First-principles data

Within GFN1-xTB (tight binding), titanium disulfide (TiS2) (P-3m1, No. 164) (+1% (0001) biaxial strain) (remark: doubtful: it relaxed to a cell whose proportions differ from the given one's by over 8%; without LO-TO splitting) is found to have a maximum zone-center phonon frequency (no LO-TO splitting) of 309 cm^-1. Cd2SeTe (P3m1, No. 156) (-1.6% (0001) biaxial strain) was studied in PBEsol (remark: without LO-TO splitting), where its maximum zone-center phonon frequency (no LO-TO splitting) equals 180 cm^-1. In2PAs (P-4m2, No. 115) (pressure: 1 GPa) was studied in PBEsol (remark: without LO-TO splitting), where its maximum zone-center phonon frequency (no LO-TO splitting) equals 301 cm^-1. Within PBEsol, cubic strontium hafnate (remark: without LO-TO splitting) is found to have a maximum zone-center phonon frequency (no LO-TO splitting) of 589 cm^-1. Within PBE, TiNbMo2 (C2/m, No. 12) (applied [001]–[010] shear of +1.5%) (remark: without LO-TO splitting) is found to have a maximum zone-center phonon frequency (no LO-TO splitting) of 252 cm^-1. Heusler TaRu2Al (Fm-3m) was studied in PET-OMat-S (machine-learned potential) (remark: without LO-TO splitting), where its maximum zone-center phonon frequency (no LO-TO splitting) equals 294 cm^-1. When unstrained InP (zinc blende, F-43m) is measured, the highest zone-centre phonon is 305 cm⁻¹ (single crystal, 300 K, Raman scattering). ZB indium phosphide (+2.4% uniaxial strain parallel to [001]) was studied in PBEsol (remark: without LO-TO splitting), where its maximum zone-center phonon frequency (no LO-TO splitting) equals 296 cm^-1. Within PBE, CdHgSeTe (P3m1, No. 156) (remark: without LO-TO splitting) is found to have a maximum zone-center phonon frequency (no LO-TO splitting) of 163 cm^-1. Lu4AsPSe3 (P-6m2, No. 187) was studied in PET-MAD-S 1.6 (machine-learned potential) (remark: without LO-TO splitting), where its maximum zone-center phonon frequency (no LO-TO splitting) equals 248 cm^-1. Li2TaNbSe6 (R3, No. 146) was studied in SevenNet-0 (machine-learned potential) (remark: without LO-TO splitting), where its maximum zone-center phonon frequency (no LO-TO splitting) equals 256 cm^-1. Within MACE-MPA-0 (machine-learned potential), HfTi3V2N6 (Pmm2, No. 25) (remark: without LO-TO splitting) is found to have a maximum zone-center phonon frequency (no LO-TO splitting) of 605 cm^-1. Within PBE, Ag2TaNbO6 (P4/m, No. 83) (remark: without LO-TO splitting) is found to have a maximum zone-center phonon frequency (no LO-TO splitting) of 823 cm^-1.